DFT results

GaAl2N3 (P3m1) | PBE+D3(BJ) | computed VBM–CBM gap 3.0 eV; vs experiment: GaAl2N3 (alloy, P63mc): band gap 4.87 eV (film, optical transmittance and reflectance)
zinc-blende GaSb (F-43m) | B3LYP | computed VBM–CBM gap 0.9 eV; vs experiment: band gap 0.7 eV (cubic, 300 K)
MgZnTe2 (P3m1), +1.6% biaxial strain in the (0001) plane, other dimensions held | HSE03 | computed VBM–CBM gap 1.9 eV
La-Au-Zn compound La2AuZn (P4/mmm), (001) biaxial strain, ε∥ = +2.4%, ε⊥ = 0 | DFT (PBE) | computed VBM–CBM gap 0.0 eV
TiMo2ReTe8 (titanium molybdenum rhenium telluride) (P-6m2), pressurized to 3 GPa | optB88-vdW | computed VBM–CBM gap 0.0 eV
ScCu3Al2O6 (scandium copper aluminum oxide) (C2/m) | HSE03 | computed VBM–CBM gap 3.4 eV
ScGa2AlO6 (scandium gallium aluminum oxide) (R3) | GW (G₀W₀@PBE) | computed VBM–CBM gap 6.1 eV
Co3PdSi4 (cobalt palladium silicide) (R3), with the lattice vectors of Co3NiSi4 | DFT (PBEsol) | computed VBM–CBM gap 0.0 eV